{"compound": "Y3In4N7", "space_group": "C2/m", "system": "at the lattice parameters of Y3Sc4N7", "method": "GGA-PBE", "remark": "doubtful", "mh* (harmonic average over directions) [m0]": 0.627}
{"compound": "CrZrCN", "space_group": "R3m", "system": "-1.5% biaxial strain in the (0001) plane, other dimensions held", "method": "DFT-LDA", "remark": "not the ground state", "computed band gap [eV]": 0.0}
{"compound": "AgBiO2", "space_group": "P4mm", "system": "at the lattice parameters of AuBiO2", "method": "GGA-PBE", "lowest zone-center optical phonon frequency (negative if imaginary) [cm⁻¹]": 85.47}
{"compound": "Al2GeSiO7", "space_group": "Cm", "method": "GGA-PBE", "computed band gap [eV]": 3.7}
{"compound": "Mg3ZnSe4", "space_group": "Cm", "method": "AM05", "remark": "doubtful: it includes the strain energy of another functional's geometry", "formation energy [eV/atom]": -1.0}
{"compound": "TiHfCN", "space_group": "Cm", "method": "PET-MAD-S 1.6 (machine-learned potential)", "bulk modulus B0 [GPa]": 229}
{"compound": "YSi3", "space_group": "Pm-3m", "system": "pressure: 10 GPa", "method": "GGA-PBEsol", "remark": "doubtful", "density of states N(E) averaged over approximately EF ± 0.2 eV [states/eV per atom]": 0.447}
{"compound": "In2O3", "space_group": "P3121", "system": "(11-20) plane strained biaxially by +1%", "method": "GGA-PBEsol", "volume per atom [A^3/atom]": 12, "experimental value": "unstrained In2O3 (R-3c): volume = 12.61 Å³/atom (diffraction)"}
{"compound": "Mg2Zn2TeSe3", "space_group": "Fmm2", "system": "(001) plane strained biaxially by -0.75%", "method": "SevenNet-0 (machine-learned potential)", "strain-induced change in total energy [meV per atom]": 0.472, "mean in-plane stress (negative in compression) [GPa]": -0.379}
{"compound": "MgCuO2", "space_group": "P4mm", "system": "at the lattice parameters of MgSnO2", "method": "rev-vdW-DF2", "average nearest-neighbor distance [Å]": 1.971, "average nearest-neighbor distance at the 4-coordinate Cu site [Å]": 1.974}
{"compound": "orthorhombic Ba2LaCu3O7", "system": "uniaxially strained by -3% along [001]", "method": "GGA-PBE", "a-axis lattice constant [Å]": 3.950, "b-axis length [Å]": 4.003, "lattice parameter c [Å]": 11.57, "ρ [g/cc]": 6.504, "average nearest-neighbor distance [Å]": 2.133, "shortest Cu–X distance (X in the first shell) [Å]": 1.857, "experimental value": "Ba2LaCu3O7 (Pmmm): a = 3.897, b = 3.934, c = 11.791 Å (X-ray powder diffraction, on the paper's own axes)"}
{"compound": "In3Cu5O4", "space_group": "Cm", "method": "GGA-PBEsol", "shortest O–X distance (X in the first shell) [Å]": 1.781, "longest O–neighbour distance in the first coordination sphere [Å]": 1.870}
{"compound": "zircon-type LuPO4", "space_group": "I41/amd", "method": "GGA-PBEsol", "remark": "without LO-TO splitting", "ω_max(Γ) [cm⁻¹]": 1041, "experimental value": "highest zone-centre phonon = 1069 cm⁻¹ (single crystal, polarized micro-Raman at room temperature)"}
{"compound": "RbBr", "space_group": "Pm-3m", "system": "+2% (001) biaxial strain, out-of-plane dimension fixed", "method": "DFT-LDA", "remark": "without LO-TO splitting", "ω_max(Γ) [cm⁻¹]": 79, "experimental value": "RbBr (Fm-3m): highest zone-centre phonon = 88 cm⁻¹ (film, far-infrared transmission)"}
{"compound": "LaTiGe3", "space_group": "P63/mmc", "method": "GGA-PBE", "density of states N(E) averaged over approximately EF ± 0.2 eV [states/eV per atom]": 0.266}
{"compound": "Na2TaNbO6", "space_group": "Fm-3m", "method": "GGA-PBEsol", "ρ [g/cc]": 5.620, "average nearest-neighbor distance [Å]": 2.135, "a-axis lattice constant [Å]": 7.892, "average nearest-neighbor distance at the 12-coordinate Na site [Å]": 2.790}